DFT results

Compound, Space group, System, Functional, Remark, Result, expt.
β-cristobalite silica, "Fd-3m, No. 227", -, DFT (PBEsol), -, lowest zone-center optical phonon frequency (negative if imaginary) -87.04 cm⁻¹, -
CdZrF6, R-3m, -, DFT (PBEsol), -, conduction-band effective mass 0.53 m_0, -
InBAsBi, R3m, -, PET-MAD-S 1.6 (machine-learned potential), -, K0 59 GPa, -
sodium niobate, "R3m, No. 160", -, PBE0@PBE, -, calculated energy band gap 4.94 eV, NaNbO3 (Pbcm): band gap 3.28 eV (approximate)
C5Si7, "P3m1, No. 156", -, vdW-DF, -, density of states within about 0.4 eV of the Fermi energy 0.173 states/eV per atom, -
PbZnO2, P4mm, -, DFT-LDA, doubtful, conduction-band effective mass 0.38 m_0, -
CsOs2S6, "Fd-3m, No. 227", -, r2SCAN meta-GGA, -, density of states within about 0.4 eV of the Fermi energy 0.932 states/eV per atom, -
TaMo, "Cmmm, No. 65", -, PET-OMAD-S (machine-learned potential), -, lowest zone-center optical phonon frequency (negative if imaginary) 159.8 cm⁻¹, -
MgSnGe2Sb4, "Cm, No. 8", uniaxial strain ε = +3% along [010], r2SCAN meta-GGA, -, average volume per atom 27.0 Å³ per atom, -
GaAl5P6, "Cm, No. 8", -, DFT (PBE), -, lattice constant a 14.43 Å; lattice parameter b 3.887 Å; c-axis length 9.274 Å; density 2.589 g/cm³; average nearest-neighbour interatomic distance 2.381 Å; angle β between the conventional lattice vectors a and c 105.7 °, -
tin dioxide, "Pccn, No. 56", -, r2SCAN0, -, calculated energy band gap 3.28 eV, "SnO2 (P42/mnm): band gap 3.6 eV (300 K, optical)"
NbZrTa2O8, "P-4m2, No. 115", -, MACE-MPA-0 (machine-learned potential), -, lowest zone-center optical phonon frequency (negative if imaginary) -129.4 cm⁻¹, -
HfNbN2, "C2/m, No. 12", uniaxial strain ε = -1.2% along [100], PET-OMat-S (machine-learned potential), -, average volume per atom 11.2 Å³ per atom, -
Hg2Zn5S6Te, "R3m, No. 160", (0001) in-plane biaxial strain of +2%, SevenNet-l3i5 (machine-learned potential), -, average volume per atom 24.0 Å³ per atom, -
BaSnHf2O6, P4/mmm, -, DFT-LDA, -, calculated energy band gap 3.05 eV, -
SbAl2PAs2, Cm, -, DFT (PBE), -, E_form -0.17 eV per atom, -